First-principles data

compound	space group	system	theory	remark	maximum spin magnetic moment on a single atom [μB]	expt.
Fe₅O₈ (iron oxide)	C2/m	(110) surface, film thickness 9.5 Å	HISS	-	4.213	-
BaCoO₂ (barium cobalt oxide)	P3₁21	(101̄0) surface, film thickness 6.6 Å	DFT-r2SCAN	-	2.432	-
(112̄0) SrFeO₆I surface	P312	film thickness 7.8 Å	DFT-PBEsol	not the ground state; doubtful: the cell isn't fully relaxed	2.281	-
NaCrSe₂ (sodium chromium selenide)	R3m	(112̄0) surface, film thickness 5.6 Å	r2SCAN+rVV10	-	3.246	-
Mn₂Ta₂O₇ (manganese tantalum oxide)	C2/m	(010) surface, film thickness 8.9 Å	DFT-r2SCAN	not the ground state	4.304	-
SrRhO₄ (strontium rhodium oxide)	C2/c	-	DFT-r2SCAN	-	1.342	-
YCo₃ intermetallic	C2/m	-	DFT-HSE06	-	2.001	YCo3 (R-3m): ordered moment 0.55 μB (single crystal, for Co, polarised neutron diffraction)
Sr₃CaRu₂O₉ (strontium calcium ruthenium oxide)	P2₁/c	-	TM	not the ground state; doubtful	1.830	ordered moment 1.77 μB (for Ru, 1.5 K, neutron powder diffraction)
Sr₂RuAgO₆ (strontium ruthenium silver oxide)	R3	-	DFT-PBEsol	-	0.667	-
CoCr₂Se₄ (cobalt chromium selenide)	C2/m	(001) surface, film thickness 10.9 Å	HISS	doubtful: the cells may differ in a second way, such as a distortion that only some of them made, so their differences needn't come from the stated change	3.188	-
spinel GeCu₂O₄	I4₁/amd	-	LDA+U	-	0.642	ordered moment 0.89 μB (for Cu, 2 K, neutron powder diffraction)
Mg₂Ni₃O₈ (magnesium nickel oxide)	C2/m	S-on-O substitution (S_O) (next to 1 Mg and 2 Ni), sublattice concentration 1/16	DFT-r2SCAN	-	0.764	-